compound; symmetry; system; theory; remark; result; lab value
calcium lead iodide CaPb3I8; P-3m1; -; PBE+D3(BJ); -; volume 41.3 Å³/atom; -
hafnium titanium nitride HfTiN2; P-6m2; (11-20) surface, 9.1 Å film; SevenNet-0 (machine-learned potential); -; surface formation energy 2.22 J m⁻²; -
cobalt zirconium silicide Co2ZrSi2; I4/mmm; (100) surface, 7.4 Å film; WC; -; work function φ 4.33 eV; -
3R-MoSSe; R3m; sheet, 3 layers; LDA; -; calculated direct band gap 0.815 eV; -
Sn5SSe4; R-3m; (11-20) surface, 4.2 Å film; PET-OMAD-S (machine-learned potential); -; surface formation energy 0.23 J m⁻²; -
1H-AlCaSi(11-20); P-6m2; 4.2 Å film; MACE-MPA-0 (machine-learned potential); -; surface formation energy 0.96 J m⁻²; -
In2PSb; R3m; neutral V_P, 28-atom cell, from the pure elements; PBEsol; -; formation energy 1.76 eV; -
In2GaSb3; P3m1; (11-20) surface, 9.0 Å film; RPBE+D3; doubtful: it includes the strain energy of another functional's geometry; surface formation energy 0.50 J m⁻²; -
FeO (iron(II) oxide); P42/mmc; (101) surface, 9.7 Å film; PBEsol; not the ground state; "near-Fermi-level density of states (DOS, window half-width ≈ 0.2 eV) 0.768 states/eV per atom; spin polarization around the Fermi energy -79.20 %; largest local spin magnetic moment μ_spin 3.113 μ_B"; -
1T-titanium ditelluride; P-3m1; -; vdW-DF-cx; -; near-Fermi-level density of states (DOS, window half-width ≈ 0.4 eV) 0.533 states/eV per atom; -
TiSi (titanium monosilicide); Cmmm; (010) surface, 8.2 Å film; r²SCAN; -; surface formation energy 1.20 J m⁻²; -
NbMoS2Se2; P3m1; neutral Nb_Mo, 24-atom cell; LDA; doubtful; near-Fermi-level density of states (DOS, window half-width ≈ 0.4 eV) 0.512 states/eV per atom; -
Ge2Sc2SeTe4; Cm; -; PBE; -; volume 29.0 Å³/atom; -
In3GaAlP5; R3m; -; LAK; -; hole effective mass m_h* harmonically averaged over directions 0.282 m_e; -
Th-Ni compound ThNi; Pnma; -; PET-OMat-S (machine-learned potential); without LO-TO splitting; maximum zone-center phonon frequency (no LO-TO splitting) 166 cm-1; -
lead ruthenium oxide PbRuO3; I4/mcm; -; HSEsol; -; calculated E_gap 0.00 eV; -
hafnium niobium oxide HfNb3O8; Pmmm; -; PBEsol; -; near-Fermi-level density of states (DOS, window half-width ≈ 0.4 eV) 0.446 states/eV per atom; -
CuSc2GeN4(11-20); P-6m2; 8.5 Å film; PBEsol; -; work function φ 3.97 eV; -
gallium aluminum arsenide Ga2Al3As5; R3m; (11-20) surface, 6.1 Å film; LDA; -; calculated E_gap 0.32 eV; -
W3Te2S4; -; sheet; HSEsol; -; valence band maximum below the vacuum level 5.47 eV; -
3R-gallium selenide; -; sheet, 3 layers; PBEsol+D3(BJ); -; calculated direct band gap 1.204 eV; GaSe (R3m): band gap 2.3 eV (film, doped, 3 layers, 77 K, Scanning tunnelling spectroscopy)
In3AlN4; P3m1; neutral N vacancy (site 1 of 4), 32-atom cell; r²SCAN; doubtful: the result may have an error that comes from the set-up or the analysis; mean outward NN displacement Δr around the defect 0.181 Å; -
CdSe (cadmium selenide); -; (10-10) film, about 15 Å thick, with Te for the outermost Se; RPBE; -; E_vac − E_CBM 4.17 eV; -
AlIn2As2Sb; P3m1; -; PET-MAD-S 1.6+D3(BJ) (machine-learned potential); -; B_0 57 GPa; -
magnesium zinc sulfide MgZn4S5; R3m; (11-20) surface, 5.8 Å film; HSEsol; -; E_vac − E_CBM 3.03 eV; -
A15 GaNb3; -; neutral V_Nb, 32-atom cell, Nb-rich; PET-MAD-S 1.6 (machine-learned potential); -; formation energy 2.29 eV; -
hcp nickel(10-10); P63/mmc; 17.2 Å film; LDA; doubtful: it includes the strain energy of another functional's geometry; surface formation energy 2.47 J m⁻²; Ni (Fm-3m): mean surface energy 1.86 J/m² (in ultra high vacuum or helium)
SiS2 (silicon disulfide); -; sheet; HSE06@PBE; -; E_vac − E_CBM 3.41 eV; -
Pt5Ru2Ge2Si2; P3m1; -; PBEsol; -; volume 15.4 Å³/atom; -
Li-Ag compound Li3Ag; Fm-3m; neutral V_Ag, 32-atom cell; WC; -; near-Fermi-level density of states (DOS, window half-width ≈ 0.4 eV) 0.358 states/eV per atom; -
Ni2GeSi; P21; -; PET-OMat-S (machine-learned potential); -; lowest zone-center optical phonon frequency (negative if imaginary) 87.61 cm-1; -
indium gallium phosphide In4GaP5; Cm; neutral Ga_i, 30-atom cell; LDA; doubtful; "net μ_spin per cell 0.000 μ_B; largest local spin magnetic moment μ_spin 0.000 μ_B"; -